{"compound": "ilmenite-type zinc metastannate", "measured": "a = 5.284, c = 14.091 Å (powder, X-ray diffraction)", "method": "r2SCAN", "lattice constant a [angstrom]": 5.313, "c lattice constant [angstrom]": 14.06}
{"compound": "Cd3HgZn4Te8", "space_group": "R3m", "system": "Ga at the Zn position (GaZn) (site 2 of 4), 1-in-12 replacement", "method": "r2SCAN", "lattice constant a [angstrom]": 4.491, "c lattice constant [angstrom]": 88.30, "mean dopant–neighbour distance over the 4 closest atoms [angstrom]": 2.802, "change in average atomic volume [%]": 0.841}
{"compound": "zinc-blende boron phosphide", "space_group": "F-43m", "system": "In at the B position (InB), 1-in-27 replacement", "method": "r2SCAN", "lattice constant a [angstrom]": 4.593, "mean dopant–neighbour distance over the 4 closest atoms [angstrom]": 2.308, "change in average atomic volume [%]": 3.775}
{"compound": "Nb4AlC2", "space_group": "Cmcm", "system": "Ge at the Al position (GeAl), 1-in-4 replacement", "method": "r2SCAN", "lattice constant a [angstrom]": 3.294, "b-axis lattice constant [angstrom]": 10.57, "c lattice constant [angstrom]": 11.26, "mean dopant–neighbour distance over the 6 closest atoms [angstrom]": 2.639, "change in average atomic volume [%]": -0.293}
{"compound": "K2NaCuF6", "space_group": "Fm-3m", "system": "Hg substituting for Cu, 1 in 4", "method": "PBEsol", "lattice constant a [angstrom]": 8.343, "mean dopant–neighbour distance over the 6 closest atoms [angstrom]": 2.155, "change in average atomic volume [%]": 4.177}
{"compound": "Mg2La3Au3Sn", "space_group": "Amm2", "method": "r2SCAN", "lattice constant a [angstrom]": 4.360, "b-axis lattice constant [angstrom]": 13.26, "c lattice constant [angstrom]": 7.889}
{"compound": "CuC2N3", "space_group": "Cmcm", "system": "Pd substituting for Cu, 1 in 6", "method": "r²SCAN+D3(BJ)", "lattice constant a [angstrom]": 3.336, "b-axis lattice constant [angstrom]": 5.758, "c lattice constant [angstrom]": 15.70, "mean dopant–neighbour distance over the 2 closest atoms [angstrom]": 1.951, "change in average atomic volume [%]": -0.891}
{"compound": "In7As5Sb2", "space_group": "Immm", "method": "r2SCAN", "lattice constant a [angstrom]": 4.068, "b-axis lattice constant [angstrom]": 5.812, "c lattice constant [angstrom]": 28.98}